GFN1-xTB (tight binding) gives Bi6Se5Te (space group P3m1, trigonal) (remark: without LO-TO splitting) an ω_max(Γ) of 216 cm⁻¹.
PET-MAD-S 1.6 (machine-learned potential) gives Al2Ga3InN6 (space group Cm, monoclinic) (remark: without LO-TO splitting) an ω_max(Γ) of 767 cm⁻¹.
PET-MAD-S 1.6 (machine-learned potential) predicts that C2MoN3Ti4 (space group R3m, rhombohedral) (remark: without LO-TO splitting) has an ω_max(Γ) of 646 cm⁻¹.
DFT-PBEsol gives a two-dimensional structure of Bi2S3 (strained -1% along both in-plane axes) (remark: without LO-TO splitting) an ω_max(Γ) of 290 cm⁻¹.
SevenNet-0 (machine-learned potential) predicts that Ag2NiSn (space group Pmmn, orthorhombic) (remark: without LO-TO splitting) has an ω_max(Γ) of 178 cm⁻¹.
DFT-PBEsol gives WC-type CCr (space group P-6m2, hexagonal) (under biaxial strain of -3% in the (0001) plane, other dimensions fixed) (remark: without LO-TO splitting) an ω_max(Γ) of 676 cm⁻¹.
MACE-MPA-0 (machine-learned potential) predicts that CuO2Zn (space group P-4m2, tetragonal) (remark: without LO-TO splitting) has an ω_max(Γ) of 460 cm⁻¹.
DFT-PBE predicts that Ge3O8Si (space group C2, monoclinic) (under biaxial strain of +1.6% in the (010) plane, other dimensions fixed) (remark: without LO-TO splitting) has an ω_max(Γ) of 1032 cm⁻¹.
PET-OMAD-S (machine-learned potential) gives CZr (space group Fm-3m, cubic) (at the lattice parameters of TaC) (remark: without LO-TO splitting) an ω_max(Γ) of 564 cm⁻¹.
WC gives AlLiS2 (space group P3m1, trigonal) (under biaxial strain of +3% in the (0001) plane, other dimensions fixed) (remark: without LO-TO splitting) an ω_max(Γ) of 546 cm⁻¹.
SevenNet-l3i5 (machine-learned potential) gives CuI2Li (space group P4/mmm, tetragonal) (remark: without LO-TO splitting) an ω_max(Γ) of 189 cm⁻¹.
GFN1-xTB (tight binding) gives GaInN2 (space group P-4m2, tetragonal) (+3% uniaxial strain parallel to [001]) (remark: without LO-TO splitting) an ω_max(Γ) of 436 cm⁻¹.
PET-OMat-S (machine-learned potential) gives Al2GaP2As (space group Cm) (remark: without LO-TO splitting) an ω_max(Γ) of 430 cm⁻¹.
MACE-MPA-0 (machine-learned potential) gives BaO6SrTiZr (space group F-43m, cubic) (remark: without LO-TO splitting) an ω_max(Γ) of 773 cm⁻¹.
Experiment gives unstrained CSi (3-layer polytype, F-43m) a highest zone-centre phonon of 795 cm⁻¹ (Raman). DFT-r2SCAN predicts that wurtzite CSi (-0.5% uniaxial strain parallel to [0001]) (remark: without LO-TO splitting) has an ω_max(Γ) of 856 cm⁻¹.
SevenNet-0 (machine-learned potential) predicts that HfZrRe2Si2 (space group Pm) (remark: without LO-TO splitting) has an ω_max(Γ) of 434 cm⁻¹.